First-principles data

crystal & space group & system & method & remark & result & observed \\
\hline
intermetallic TiAg3Zn12 & P4/mmm & Al on the Zn site (AlZn) (site 2 of 5), 4.17% Al substitution & r2SCAN & - & lattice constant a 3.993 Å; lattice constant c 14.91 Å; doped-site bond distance d_avg, averaged over the 12 nearest neighbours 2.782 Å; per-atom volume change ΔV/V0 0.475 % & - \\
chalcopyrite CuGaS2 & I-42d & Zr substituting for Cu, 1 in 8 & r2SCAN & - & lattice constant a 5.389 Å; lattice constant c 10.65 Å; doped-site bond distance d_avg, averaged over the 4 nearest neighbours 2.478 Å; per-atom volume change ΔV/V0 3.975 % & - \\
Ba2ZrSnO6 (barium zirconium tin oxide) & Fm-3m & Pb on the Sn site (PbSn), substituted fraction x = 1/4 & r2SCAN & - & lattice constant a 8.370 Å; doped-site bond distance d_avg, averaged over the 6 nearest neighbours 2.134 Å; per-atom volume change ΔV/V0 1.387 % & - \\
PtSiSb & Pbca & - & r2SCAN & - & lattice constant a 6.355 Å; lattice parameter b 6.377 Å; lattice constant c 11.56 Å & a = 6.313, b = 6.335, c = 11.395 Å (diffraction, on the paper's own axes) \\
Ge2BiGaTe5 & R3m & - & r2SCAN+rVV10 & - & lattice constant a 4.171 Å; lattice constant c 52.33 Å & - \\
AgTl2I3 (silver thallium iodide) & R-3 & Te on the I site (TeI) (1-fold site), substituted fraction x = 1/18 & r2SCAN & - & lattice constant a 10.54 Å; lattice constant c 20.06 Å; average distance from the dopant site to its nearest neighbor 2.683 Å; per-atom volume change ΔV/V0 -0.942 % & - \\
Ag3Cu4 & R3 & Fe substituting for Cu (site 1 of 2), 1 in 16 & r2SCAN & - & lattice constant a 7.172 Å; lattice constant c 6.646 Å; doped-site bond distance d_avg, averaged over the 12 nearest neighbours 2.708 Å; per-atom volume change ΔV/V0 0.385 % & - \\
chalcopyrite copper aluminum ditelluride & - & Sn on the Te site (SnTe), substituted fraction x = 1/16 & r2SCAN & - & lattice constant a 6.027 Å; lattice constant c 12.09 Å; doped-site bond distance d_avg, averaged over the 4 nearest neighbours 2.634 Å; per-atom volume change ΔV/V0 0.150 % & - \\
NiSi2 & Fm-3m & Re substituting for Ni, 1 in 8 & r2SCAN & - & lattice constant a 5.429 Å; doped-site bond distance d_avg, averaged over the 8 nearest neighbours 2.402 Å; per-atom volume change ΔV/V0 2.254 % & - \\
intermetallic RhCoNi2Ag2 & P1 & - & PBEsol & - & lattice constant a 2.663 Å; lattice parameter b 5.116 Å; lattice constant c 6.212 Å; density 10.43 g/cm^3; average distance from each atom to its closest neighbor 2.495 Å; mean Co–neighbor distance (12 nearest neighbors) 2.609 Å & - \\
Sc5As4Se & I4/m & - & r2SCAN & - & lattice constant a 8.652 Å; lattice constant c 5.469 Å; density 4.896 g/cm^3; average distance from each atom to its closest neighbor 2.701 Å; closest atom–atom distance 2.694 Å & - \\
K4CoP2 & R-3m & - & PBEsol & - & lattice constant a 5.523 Å; lattice constant c 25.69 Å; density 2.035 g/cm^3; average distance from each atom to its closest neighbor 2.808 Å; mean Co–neighbor distance (2 nearest neighbors) 2.124 Å & - \\
D024 Pt3Ti & P63/mmc & Au on the Pt site (AuPt) (site 1 of 2), substituted fraction x = 1/24 & r2SCAN & - & lattice constant a 5.554 Å; lattice constant c 9.074 Å; doped-site bond distance d_avg, averaged over the 12 nearest neighbours 2.794 Å; per-atom volume change ΔV/V0 0.463 % & - \\
AlGa2P2Sb & Imm2 & - & HSE06 & - & lattice constant a 4.022 Å; lattice parameter b 12.06 Å; lattice constant c 5.692 Å; density 4.211 g/cm^3; average distance from each atom to its closest neighbor 2.413 Å; closest atom–atom distance 2.374 Å & - \\
Al3Ga3P5Sb & Cm & - & PBEsol & - & lattice constant a 17.14 Å; lattice parameter b 3.936 Å; lattice constant c 7.873 Å & - \\
intermetallic Mn3Co & P4/mmm & Ni on the Co site (NiCo), substituted fraction x = 1/8 & r2SCAN & doubtful: the cell may not be fully relaxed & lattice constant a 2.966 Å; lattice constant c 5.827 Å; doped-site bond distance d_avg, averaged over the 8 nearest neighbours 2.510 Å; per-atom volume change ΔV/V0 -1.990 % & - \\
Hf3Te2 & I4/mmm & Ti substituting for Hf (10-fold site), 16.7% Ti & r2SCAN+D3(BJ) & - & lattice constant a 3.665 Å; lattice constant c 18.00 Å; doped-site bond distance d_avg, averaged over the 10 nearest neighbours 3.049 Å; per-atom volume change ΔV/V0 -2.067 % & - \\
MgPSe3 & - & 2D form & r2SCAN & - & lattice constant a 6.423 Å; geometric thickness (center to center of the outermost atoms) 3.427 Å & - \\
Sn7Ge2Si5 & Imm2 & - & r2SCAN & - & lattice constant a 4.229 Å; lattice parameter b 4.262 Å; lattice constant c 42.63 Å & - \\
lithium oxide & Fm-3m & Mo on the Li site (MoLi), substituted fraction x = 1/32 & HSE06 & - & lattice constant a 4.645 Å; doped-site bond distance d_avg, averaged over the 4 nearest neighbours 2.226 Å; per-atom volume change ΔV/V0 4.895 % & - \\
AlGa3Se3S & P3m1 & Te on the Se site (TeSe) (site 6 of 6), substituted fraction x = 1/18 & r2SCAN+D3(BJ) & - & lattice constant a 3.721 Å; lattice constant c 32.15 Å; doped-site bond distance d_avg, averaged over the 3 nearest neighbours 2.608 Å; per-atom volume change ΔV/V0 1.101 % & - \\
indium disilicate & Fd-3m & Co on the Si site (CoSi), substituted fraction x = 1/8 & r2SCAN & - & lattice constant a 9.457 Å; doped-site bond distance d_avg, averaged over the 6 nearest neighbours 1.869 Å; per-atom volume change ΔV/V0 0.807 % & - \\
Mg2LaAs2 (magnesium lanthanum arsenide) & P-3m1 & K on the La site (KLa), substituted fraction x = 1/9 & r2SCAN & - & lattice constant a 4.383 Å; lattice constant c 7.299 Å; doped-site bond distance d_avg, averaged over the 6 nearest neighbours 3.229 Å; per-atom volume change ΔV/V0 0.736 % & - \\
LaAu2ZnAl2 & C2/m & Ga substituting for Au, 1 in 8 & r2SCAN & - & lattice constant a 7.604 Å; lattice parameter b 4.385 Å; lattice constant c 7.208 Å; per-atom volume change ΔV/V0 -0.564 % & - \\
wurtzite CdTe & P63mc & V substituting for Cd, 1 in 18 & r2SCAN & - & lattice constant a 4.630 Å; lattice constant c 7.558 Å; per-atom volume change ΔV/V0 -0.587 % & - \\
Ag3AsS4 & Pmn21 & - & HSE06 & - & lattice constant a 7.920 Å; lattice parameter b 6.992 Å; lattice constant c 6.661 Å & a = 7.801, b = 6.973, c = 6.567 Å (diffraction, on the paper's own axes) \\
ScInMn2O6 & R3 & - & r2SCAN & - & lattice constant a 5.230 Å; lattice constant c 14.00 Å & - \\
intermetallic RuSn2 & I4/mcm & Pb on the Ru site (PbRu), substituted fraction x = 1/8 & r2SCAN & - & lattice constant a 6.549 Å; lattice constant c 5.769 Å; doped-site bond distance d_avg, averaged over the 10 nearest neighbours 2.991 Å; per-atom volume change ΔV/V0 5.030 % & - \\
ordered Ta0.2Nb0.8 & I4/m & - & r2SCAN & - & lattice constant a 7.381 Å; lattice constant c 3.304 Å; density 10.19 g/cm^3; average distance from each atom to its closest neighbor 2.838 Å; mean Ta–neighbor distance (14 nearest neighbors) 3.050 Å & - \\
Ti4Ni2O (titanium nickel oxide) & Fd-3m & - & PBEsol & - & lattice constant a 11.18 Å & a = 11.3 Å (E9_3) \\
MgCaLiSiN3 & C2/m & - & HSE06 & - & lattice constant a 5.549 Å; lattice parameter b 9.824 Å; lattice constant c 5.970 Å & a = 5.547, b = 9.844, c = 5.998 Å (single crystal, 293 K, single-crystal X-ray diffraction, on the paper's own axes) \\
Al3GaB2As6 & P3m1 & - & r2SCAN & - & lattice constant a 3.813 Å; lattice constant c 18.86 Å & - \\